Simulation summary

| Compound | Space group | Case | experiment | Theory | Remark | Result |
|---|---|---|---|---|---|---|
| Mg6In2N | P4/mmm | - | - | r2SCAN | - | lattice constant a 4.413 Å; lattice constant c 8.798 Å |
| ordered WVS₂.₅Se₁.₅ | P3m1 | substitutional phosphorus on the sulfur site (site 1 of 5), with 20% phosphorus | - | r2SCAN+D3(BJ) | - | lattice constant a 3.235 Å; lattice constant c 24.58 Å; mean distance from the doped site to its 3 nearest neighbours 2.335 Å; change in volume per atom -0.587 % |
| A15 Ta₃Au | - | substitutional bismuth on the tantalum site, 1-in-24 replacement | - | r2SCAN | - | lattice constant a 5.234 Å; mean distance from the doped site to its 14 nearest neighbours 3.104 Å; change in volume per atom 1.348 % |
| ZnCN₂ (zinc cyanamide) | C2 | substitutional germanium on the nitrogen site, 1-in-16 replacement | - | HSE06 | - | lattice constant a 9.197 Å; lattice constant c 5.399 Å; mean distance from the doped site to its nearest neighbour 1.874 Å; change in volume per atom 6.044 % |
| Ta₂VO₆ | P4₂/mnm | substitutional tungsten on the tantalum site, 1-in-8 replacement | - | r2SCAN | not the ground state | lattice constant a 4.766 Å; lattice constant c 9.072 Å; mean distance from the doped site to its 6 nearest neighbours 1.989 Å; change in volume per atom -0.652 % |
| Ag₃VSe₄ | P4̄3m | - | - | r2SCAN | - | lattice constant a 6.162 Å |
| CaMnRuSi₂ | I4̄m2 | substitutional germanium on the silicon site, 1-in-10 replacement | - | r2SCAN | - | lattice constant a 4.010 Å; lattice constant c 10.47 Å; mean distance from the doped site to its 5 nearest neighbours 2.491 Å; change in volume per atom 0.671 % |
| Al4PAs3 | Amm2 | Ge substituting for P, 1 in 4 | - | r2SCAN | - | lattice constant a 3.966 Å; lattice constant b 7.999 Å; lattice constant c 11.34 Å; mean distance from the doped site to its 4 nearest neighbours 2.469 Å; change in volume per atom 1.061 % |
| Ta4AlGe | I422 | - | - | r2SCAN | - | lattice constant a 6.286 Å; lattice constant c 5.114 Å |
| MnAgAl2 | P4/mmm | - | - | r2SCAN | - | lattice constant a 2.817 Å; lattice constant c 7.532 Å; density 6.022 g/cm³; mean distance to the nearest neighbour 2.680 Å; shortest distance between two atoms 2.634 Å |
| La₄SnSb₂ | I4̄2d | substitutional indium on the tin site, 1-in-4 replacement | - | r2SCAN | - | lattice constant a 9.760 Å; lattice constant c 9.788 Å; mean distance from the doped site to its 8 nearest neighbours 3.392 Å; change in volume per atom 0.164 % |
| Sr₂GeO₄ (strontium orthogermanate) | Fddd | substitutional gallium on the germanium site, 1-in-4 replacement | - | r2SCAN | - | lattice constant a 6.587 Å; lattice constant b 10.56 Å; lattice constant c 12.99 Å; mean distance from the doped site to its 4 nearest neighbours 1.844 Å; change in volume per atom 0.678 % |
| Heusler MnFe₂Si | - | substitutional indium on the manganese site, 1-in-8 replacement | - | PBEsol | - | lattice constant a 5.560 Å; mean distance from the doped site to its 8 nearest neighbours 2.496 Å; change in volume per atom 2.181 % |
| CsK₂YbP₂O₈ | P3̄m1 | - | a = 5.62, c = 7.998 Å (293 K, diffraction) | r2SCAN | - | lattice constant a 5.605 Å; lattice constant c 7.921 Å |
| CsBiH | P1̄ | - | - | PBEsol | - | lattice constant a 5.194 Å; lattice constant b 6.036 Å; lattice constant c 7.259 Å; density 5.503 g/cm³; mean distance to the nearest neighbour 2.272 Å; mean distance from Cs to its 3 nearest neighbours 3.229 Å |
| Ca₂NBr (calcium nitride bromide) | R3̄m | - | a = 3.717, c = 21.558 Å | r2SCAN | - | lattice constant a 3.710 Å; lattice constant c 20.60 Å; density 3.532 g/cm³; mean distance to the nearest neighbour 2.618 Å; shortest distance between two atoms 2.463 Å |